DFT results

| Formula | Space group | Case | Theory | Remark | Result | experiment |
|---|---|---|---|---|---|---|
| C5Mo2V2W | R-3m | - | MACE-MPA-0 (machine-learned potential) | - | heat of formation -0.06 eV atom⁻¹ | - |
| HfO8VZr2 | Pmm2 | - | PBE | - | V/N 11.0 Å³/atom | - |
| Co2Ga9K | P6/mmm | - | LAK | - | calculated energy gap 0.00 eV | - |
| As2GaIn2Sb | Imm2 | biaxial ε∥ = -1.5%, (001) plane | MACE-MPA-0 (machine-learned potential) | - | ΔE vs. the undeformed cell 2.315 meV/atom; average in-plane normal stress (+ tensile, − compressive) -0.836 GPa | - |
| rhombohedral antimony | - | under an applied pressure of 3 GPa | PET-OMat-S (machine-learned potential) | without LO-TO splitting | highest phonon wavenumber at q = 0 (without LO–TO splitting) 160 cm^-1 | Sb (R-3m): highest zone-centre phonon 150 cm⁻¹ (at room temperature, by Raman spectroscopy, on crystalline antimony of 99.999% purity) |
| B2Mo3P2W3 | Amm2 | biaxial ε∥ = +2%, (001) plane | LDA | - | electronic DOS in a window of about ±0.2 eV centered on the Fermi energy 0.537 states/eV per atom; ΔE vs. the undeformed cell 13.39 meV/atom; average in-plane normal stress (+ tensile, − compressive) 8.652 GPa | - |
| Br4Cd2F2Zn | P4/mmm | - | r2SCAN | - | calculated energy gap 2.04 eV | - |
| Co4NbW | F-43m | - | PBEsol | - | V/N 11.9 Å³/atom | - |